Computed values

Q: What does DFT (PBEsol) give for PtPd3 (space group P-6m2)?
A: The volume is 14.7 Å³ per atom.

Task: estimate the HSE06 hybrid DFT result for Mg5CdTe3Se3 (space group Pmm2).
Answer: volume 23.7 Å³ per atom

Q: What does DFT (PBEsol) give for Al3AsIn4P6 (space group R3m, No. 160)?
A: The calculated electronic band gap is 1.05 eV.

Task: estimate the MACE-MPA-0 (machine-learned potential) result for GaRu2SiY (space group I4mm, No. 107).
Answer: B_0 110 GPa

Task: estimate the rVV10 result for GeIn2Te4 (space group R-3m, No. 166).
Answer: B_0 34 GPa

Q: What does DFT (PBEsol) give for AsRuSb (space group Pmn21, No. 31) (remark: doubtful: the gap is so narrow that the bands may be inverted)?
A: The direction-averaged hole mass m_h (harmonic mean) is 0.506 mₑ.

Task: estimate the PET-OMAD-S (machine-learned potential) result for ordered PtSi0.25Ge0.75 (space group Pm, No. 6).
Answer: B_0 166 GPa

Q: What does DFT (PBEsol) give for Pb2HgSn3Se6 (space group C2/m) (remark: doubtful: the gap is so narrow that the bands may be inverted)?
A: The electron effective mass m* is 0.15 mₑ.

Q: What does r2SCAN meta-GGA give for cubic zirconium oxide (space group Fm-3m, No. 225)?
A: The volume is 11.0 Å³ per atom.
Experimentally, it has a volume of 10.99 Å³/atom (diffraction).

Q: What does DFT-LDA give for ordered AlP0.5Sb0.5 (space group R3m, No. 160) (under biaxial strain of +2.4% in the (0001) plane, other dimensions fixed)?
A: The strain energy per atom is 13.15 meV/atom and the average in-plane stress (tensile positive) is 3.588 GPa.

Q: What does rev-vdW-DF2 give for Pt2Se4TaTe2 (space group C2/m, No. 12) (remark: doubtful: it includes the strain energy of another functional's geometry)?
A: The ΔH_f is -0.30 eV/atom.

Task: estimate the SevenNet-l3i5 (machine-learned potential) result for ordered Mg0.2Zn0.8S0.2Se0.8 (space group I-4m2, No. 119) (under uniaxial strain of +1% in the [001] direction).
Answer: frequency of the lowest Γ-point optical mode (negative values denote imaginary frequencies) 43.83 cm⁻¹

Task: estimate the LAK result for CaIr2Zr2 (space group I4/mmm, No. 139) (-1.5% isotropic strain within the (001) plane).
Answer: near-Fermi-level density of states (DOS, window half-width ≈ 0.2 eV) 0.666 states/eV per atom, strain energy per atom 5.176 meV/atom and average in-plane stress (tensile positive) -2.487 GPa

Q: What does DFT-LDA give for AgCuScY (space group F-43m, No. 216)?
A: The ΔH_f is -0.26 eV/atom.

Task: estimate the r2SCAN meta-GGA result for HfS4Sn (space group C2/m, No. 12).
Answer: calculated electronic band gap 0.40 eV

Q: What does HSE06 hybrid DFT give for NiSi2Zr (space group P4/nmm, No. 129) (remark: without LO-TO splitting)?
A: The highest optical phonon frequency at Γ is 380 cm⁻¹.

Task: estimate the DFT (PBEsol) result for BCaPt3 (space group P4mm, No. 99).
Answer: ΔH_f -0.70 eV/atom

Task: estimate the PET-OMAD-S (machine-learned potential) result for Y2Sc2GaN5 (space group Immm) (remark: doubtful: the cell is unstable against strain in DFT).
Answer: polycrystalline shear modulus in the Voigt-Reuss-Hill approximation 99.97 GPa, Young's modulus (Voigt–Reuss–Hill average) 252.7 GPa, Poisson's ratio (Voigt–Reuss–Hill average) 0.264, longitudinal wave speed c_L in a polycrystal 7.506 km/s, v_t (polycrystal) 4.252 km/s and Debye characteristic temperature from elastic data 610.9 K

Task: estimate the r2SCAN meta-GGA result for α-strontium metasilicate (space group C2/c, No. 15) (under biaxial strain of +3.6% in the (001) plane, other dimensions fixed).
Answer: static k value 8.7
When unstrained SrSiO3 (C2/c) is measured, the static permittivity is 7 (approximate value).

Q: What does HSE06 hybrid DFT give for thortveitite-type scandium pyrogermanate (space group C2/m, No. 12) (+1.5% isotropic strain within the (100) plane)?
A: The calculated electronic band gap is 6.16 eV.

Q: What does r2SCAN meta-GGA give for BeHg2Te5Zn2 (space group R3m, No. 160)?
A: The ΔH_f is -0.34 eV/atom.

Q: What does PET-OMat-S (machine-learned potential) give for ordered In0.8Ga0.2P0.4Sb0.6 (space group R3m, No. 160) (+1.6% isotropic strain within the (0001) plane)?
A: The frequency of the lowest Γ-point optical mode (negative values denote imaginary frequencies) is 24.88 cm⁻¹.

Q: What does r2SCAN+SOC give for MoNbPt6Zn4 (space group I4/mmm, No. 139)?
A: The volume is 14.6 Å³ per atom.

Task: estimate the DFT-LDA result for TaTe4Tl3 (space group I-43m, No. 217) (remark: without LO-TO splitting).
Answer: highest optical phonon frequency at Γ 223 cm⁻¹

Task: estimate the r2SCAN+rVV10 result for ordered Hf0.75Ti0.25RhAs (space group P-43m, No. 215).
Answer: ΔH_f -1.05 eV/atom

Task: estimate the r2SCAN meta-GGA result for AlCuRh2 (space group P4/mmm, No. 123).
Answer: unit cell dimension a 4.176 angstrom, c lattice constant 2.964 angstrom, mass per unit volume 9.520 g/cc and mean nearest-neighbour distance 2.560 angstrom

Q: What does revTPSS give for trititanium aluminide (space group Pm-3m, No. 221) (cell parameters taken from Ti3In)?
A: The calculated electronic band gap is 0.00 eV.
Experiment gives unstrained Ti3Al (P63/mmc) a band gap of 0 eV (metallic, no gap).

Q: What does DFT-LDA give for Al2Se3TeZn (space group P1, No. 1)?
A: The electron effective mass m* is 0.20 mₑ.

Task: estimate the DFT (PBEsol) result for O12V6W (space group R-3, No. 148).
Answer: ΔH_f -2.23 eV/atom

Task: estimate the r2SCAN meta-GGA result for α-vanadia (-0.5% isotropic strain within the (001) plane).
Answer: calculated electronic band gap 2.26 eV
As measured, unstrained V2O5 (orthorhombic Pmmn) has an optical gap of 2.11 eV (powder, 300 K, UV-vis diffuse reflectance).

Task: estimate the DFT (PBEsol) result for MgPbS4SnZn (space group P2/m, No. 10) (uniaxial [010] strain of +2.4%, laterally clamped).
Answer: strain energy per atom 3.686 meV/atom and uniaxial stress (tension positive) 2.319 GPa

Task: estimate the DFT (PBEsol) result for CdSe4SiTl2 (space group I-42m, No. 121).
Answer: calculated electronic band gap 0.58 eV